[r²SCAN] rhombohedral ScAlN₂ (space group R-3m): calculated energy gap = 1.18 eV
[HSEsol] tetragonal CdAl₂Te₄ (space group I-42m): calculated energy gap = 2.13 eV
[HSE] cubic Sr₂SiS₄ (space group Fd-3m): calculated energy gap = 1.40 eV [experimental value: Sr2SiS4 (monoclinic P21/m): band gap = 4.35 eV (powder, diffuse reflectance)]
[r²SCAN+D4] triclinic C₇H₈S₂ (space group P1): calculated energy gap = 3.58 eV
[r²SCAN] CuNb2CS2 (space group P3m1): calculated energy gap = 0.00 eV
[HSE] RbAuBr3Cl (space group P21): calculated energy gap = 2.45 eV
[HSE] cubic Cs₂KCeF₆ (space group Fm-3m): calculated energy gap = 3.66 eV
[GGA-PBEsol] monoclinic Ge₉As₂Te₉ (space group Cm): calculated energy gap = 0.10 eV
[HSE] hexagonal CsZnSb (space group P6₃/mmc): calculated energy gap = 1.12 eV
[r²SCAN] MgMn2B2 (space group P4/mbm): calculated energy gap = 0.00 eV
[r²SCAN+U] cubic Fe₂Sb₂O₇ (space group Fd-3m): calculated energy gap = 0.88 eV
[HSE] tetragonal Cs₂Na₂PbTe₄ (space group P4₂/mcm): calculated energy gap = 0.98 eV